Within hybrid DFT (HSE06), orthorhombic Li2AuBi [Cmcm] is found to have a density of states within about 0.2 eV of the Fermi energy of 0.084 states/eV per atom.

V3Te2Se4 [Cm] (+2% uniaxial strain along [010], other dimensions held) was studied in r²SCAN+D3(BJ), where its average nearest-neighbor distance equals 2.478 angstrom, its shortest Te–neighbor distance in the first coordination shell equals 2.549 angstrom and its maximum distance from Te to its first-shell neighbors equals 2.761 angstrom.

BaNb4O6 [P4/mmm] was studied in SevenNet-l3i5 (machine-learned potential), where its mean atomic volume equals 13.6 Å3/atom.

cubic molybdenum [Im-3m] (-2.25% (111) biaxial strain) was studied in DFT-PBEsol, where its density of states within about 0.2 eV of the Fermi energy equals 0.610 states/eV per atom, its average Fermi velocity equals 8.218 10⁵ m/s, its strain energy E_s equals 21.26 meV atom⁻¹ and its mean in-plane stress (negative in compression) equals -9.810 GPa.

orthorhombic Sc2CoRh3Sn2 [Fmmm] (uniaxially strained by +3% along [100], zero transverse strain) was studied in DFT (r2SCAN), where its density of states within about 0.2 eV of the Fermi energy equals 0.520 states/eV per atom and its longitudinal stress in uniaxial tension (+) or compression (−) equals 6.069 GPa.

CrAu3 [Pm-3m] was studied in DFT (LDA), where its net magnetic moment μ equals 1.10 μB/atom.

Within hybrid DFT (HSE06), monoclinic ordered BaGeAs0.5P1.5 [C2] (uniaxially strained by +1.6% along [001], zero transverse strain) is found to have a computed energy band gap of 1.05 eV.

monoclinic KCN5O2 [Cc] was studied in GW (G0W0 from PBE), where its computed energy band gap equals 6.36 eV.

orthorhombic TaMoRh8 [Cmmm] was studied in hybrid DFT (HSE06), where its density of states within about 0.2 eV of the Fermi energy equals 0.665 states/eV per atom.

Within DFT (LDA), trigonal PbBiPO6 [P312] is found to have a bulk elastic modulus of 114 GPa.

tetragonal silver gallium selenide [P4_2/m] was studied in DFT-PBEsol, where its C33 equals 42.56 GPa, its C44 equals 0.74 GPa, its ν (Hill average) equals 0.322, its isotropic aggregate V_P equals 1.652 km/s, its isotropic aggregate V_S equals 0.846 km/s and its θ_D from elastic constants equals 91.24 K. In the lab, AgGaSe2 (chalcopyrite, I-42d) shows a Debye temperature of 156 K.

tetragonal iron indium sulfide [I-4] (-1.5% biaxial strain parallel to (110), zero out-of-plane strain) was studied in PBEsol+DMFT, where its largest lasting magnetic moment of any d shell in the paramagnetic regime equals 3.402 Bohr magnetons and its max. instantaneous d moment equals 3.470 Bohr magnetons.

Within rVV10, rhombohedral TiSHBr [R3m] is found to have a bulk elastic modulus of 49 GPa.

MnGeO4 [C2/m] was studied in MS0 (remark: doubtful), where its m_e* equals 0.99 mₑ.

monoclinic Y4AsP2Se [P2/m] was studied in DFT-PBEsol, where its minimum optical phonon frequency ω_min at the Γ point (imaginary modes negative) equals 102.1 cm-1.

trigonal Cu2SnSTe2 [P3m1] was studied in DFT (LDA), where its mean atomic volume equals 20.3 Å3/atom.

Within hybrid DFT (HSE06), 2H-cuprous chromite (-1.5% (0001) biaxial strain) is found to have a maximum spin magnetic moment on a single atom of 2.879 Bohr magnetons. As measured, unstrained CuCrO2 (R-3m) has an ordered moment of 2.8 μB (single crystal, for Cr, 5 K, neutron diffraction).

Within PBEsol+D3(BJ)+SOC, Cs2AgCuTe2 [P-6m2] (remark: doubtful: the gap is so narrow that the bands may be inverted) is found to have an orientationally averaged effective hole mass (harmonic average) of 0.092 mₑ.

Within PBEsol+SOC, monoclinic PbH4 [C2/c] is found to have a computed E_g (direct) of 3.547 eV.

tetragonal titanium tritelluride [P4/mmm] (-2% (110) biaxial strain) was studied in PBEsol+SOC, where its density of states within about 0.2 eV of the Fermi energy equals 1.063 states/eV per atom, its maximum spin magnetic moment on a single atom equals 1.486 Bohr magnetons and its maximum magnitude of the site-projected orbital moment equals 0.004 Bohr magnetons.

L12 Fe3Pt [Pm-3m] (spins 120° order) was studied in WC, where its density of states within about 0.2 eV of the Fermi energy equals 2.296 states/eV per atom, its average Fermi velocity equals 1.181 10⁵ m/s, its maximum spin magnetic moment on a single atom equals 2.202 Bohr magnetons and its energy relative to the FM-initialized state equals 169.5 meV per Fe atom. As measured, Fe3Pt (Pm-3m) has an ordered moment of 2.7 μB (for Fe).

Within DFT (r2SCAN), tetragonal Pb3Ge2Sn [I-4m2] is found to have a density of states within about 0.2 eV of the Fermi energy of 0.223 states/eV per atom.

Within DFT-PBEsol, monoclinic Ca2Sn4BiSb3 [Pm] (at 8 GPa) is found to have a mean atomic volume of 24.0 Å3/atom.

orthorhombic Pb3CdSe4 [Amm2] (at 4 GPa) was studied in M08-SO (remark: doubtful), where its refractive index n (λ = 589 nm) equals 3.496 and its extinction coefficient k at 589 nm equals 0.000.